Calculated properties

MgGeN2 (magnesium germanium nitride) in P3m1, (11-20) face, 8.1 Å thick layer; PBE+D3(BJ); IP 4.7 eV
PtGe2 in Pnnm, (100) surface, 5.8 Å film; CHGNet 0.3.0 (machine-learned potential); surface formation energy 0.9 J/m^2
Sc2InAlO6 in R3, Pb at the Al position (Pb_Al), 1 of 4 replaced; DFT (LDA); net spin magnetisation per cell 1 Bohr magnetons; largest on-site spin moment 0.418 Bohr magnetons
α-gallium(III) oxide; DFT-PBEsol; mean atomic volume 10 Å3/atom; vs lab value: Ga2O3 (C2/m): volume 10.44 Å³/atom (273 K, diffraction)
Rb2SnF6 in P-3m1, (10-10) surface, 10.7 Å film; DFT-PBEsol; CBM depth below vacuum 2.1 eV
Rb2FCl in P4/mbm; SevenNet-0 (machine-learned potential); polycrystalline shear modulus in the Voigt-Reuss-Hill approximation 4.67 GPa; Hill-averaged Young's modulus 12.70 GPa; C11 30.95 GPa; C12 6.10 GPa; C13 4.49 GPa; C33 44.07 GPa
Ta3Nb2C5 in C2/m, neutral Nb vacancy (V_Nb), 30-atom cell, chemical potentials of the pure elements; DFT-r2SCAN; formation energy E_f 3.6 eV
hausmannite (trimanganese tetraoxide), Cd at the Mn position (Cd_Mn) (site 1 of 2), 1 of 12 replaced; PBEsol+U (remark: not the ground state); net spin magnetisation per cell 47 Bohr magnetons; largest on-site spin moment 4.569 Bohr magnetons
alpha-tin monosulfide; PET-OMat-S (machine-learned potential); mean atomic volume 26 Å3/atom; vs lab value: volume 24.31 Å³/atom (diffraction)
LaB12 (lanthanum dodecaboride) in Fm-3m, (001) face, 7.6 Å thick layer; PBE+D3; work function Φ 4.7 eV
TiNbRu2 in P4/mmm, (110) face, 8.6 Å thick layer; DFT-PBE (remark: doubtful: it includes the strain energy of another functional's geometry); surface formation energy 2.2 J/m^2
BiSbS3 in C2/m, isolated sheet, 2 monolayers; PBE+D3(BJ); cleaving energy 0.3 J/m^2
skippenite (Bi2Se2Te), isolated sheet, 1-layer-thick film; DFT (LDA); IP 5.9 eV
BiAuO3 in Ama2, (010) face, 13.2 Å thick layer; SevenNet-l3i5 (machine-learned potential); surface formation energy 0.5 J/m^2
Sn3SSe5 in Cm; rev-vdW-DF2; effective mass of electrons 0.32 mₑ
GaAlO3 in R-3, neutral O interstitial, 40-atom cell; HSE06@PBE; calculated maximum gap around the Fermi energy 5.438 eV; calculated gap between the highest occupied and lowest unoccupied levels 5.438 eV; vs lab value: GaAlO3 (alloy, R-3c): band gap 6.45 eV (film, XPS energy-loss onset)
K2SeBr3Cl3 in R-3m; HSEsol; calculated energy gap 2.6 eV
V2CB in P4/mmm, (110) surface, 8.4 Å film; DFT-PBE; work function Φ 4.5 eV
MoW3O8 in P-6m2; PET-OMAD-S+D3(BJ) (machine-learned potential); mean atomic volume 11 Å3/atom
In5P3As2 in I-4m2, (100) face, 4.2 Å thick layer; PBE+D3(BJ); IP 5.3 eV
GeC (germanium carbide) in R-3m, (11-20) face, 9.8 Å thick layer; DFT-PBE; work function Φ 4.5 eV
InGaN2 in Pmc21, (010) surface, 11.7 Å film; HSE06@PBE; calculated energy gap 1.4 eV; vs lab value: In0.5Ga0.5N (alloy, wurtzite, P63mc): band gap 1.75 eV (film, 295 K, optical absorption)
rock salt lead telluride, (110) face, 18.6 Å thick layer; PW91; calculated energy gap 0.8 eV; vs lab value: bulk PbTe (Fm-3m): band gap 0.31 eV (direct)
GaAl3PSb3 in Cm, (010) face, 6.3 Å thick layer; DFT-PBEsol; avg. NN distance r_NN 2.510 angstrom; separation of the film's two opposite outermost atomic planes 4.959 angstrom; smallest interatomic separation 2.332 angstrom
BiSbI6 in P312, sheet, 1 layer; PET-MAD-S 1.6+D3(BJ) (machine-learned potential); cleaving energy 0.2 J/m^2
MgF2 (magnesium fluoride) in P3121, O at the F position (O_F), 5.56% O doping; HSE06@PBE (remark: doubtful); calculated maximum gap around the Fermi energy 3.874 eV; vs lab value: undoped MgF2 (P42/mnm): band gap 12.0 eV
BiVS4 in P-6m2; DFT (LDA); DOS near E_F (about ±0.4 eV) 0.695 states/eV per atom; degree of spin polarisation around E_F -11.19 %; largest on-site spin moment 0.689 Bohr magnetons
CoWP in Pnma, (001) face, 10.1 Å thick layer; DFT-PBE; avg. NN distance r_NN 2.259 angstrom; separation of the film's two opposite outermost atomic planes 8.856 angstrom; smallest interatomic separation 2.164 angstrom
TaFeP in Pnma, (010) face, 5.3 Å thick layer; DFT (LDA) (remark: doubtful); avg. NN distance r_NN 2.288 angstrom; separation of the film's two opposite outermost atomic planes 3.768 angstrom; smallest interatomic separation 2.099 angstrom
SrAg2As2 in P4/nmm, (100) face, 8.8 Å thick layer; DFT (LDA); work function Φ 4.3 eV
Pb4S2SeTe in R3m, (11-20) face, 4.4 Å thick layer; BLYP; CBM depth below vacuum 2.9 eV
Ga2AlN3 in Imm2, neutral Al vacancy (V_Al), calculated in a cell of 30 atoms; DFT-PBEsol; calculated maximum gap around the Fermi energy 1.603 eV; calculated gap between the highest occupied and lowest unoccupied levels 0.439 eV; vs lab value: Ga2AlN3 (alloy, P63mc): band gap 4.09 eV (film, photoluminescence peak)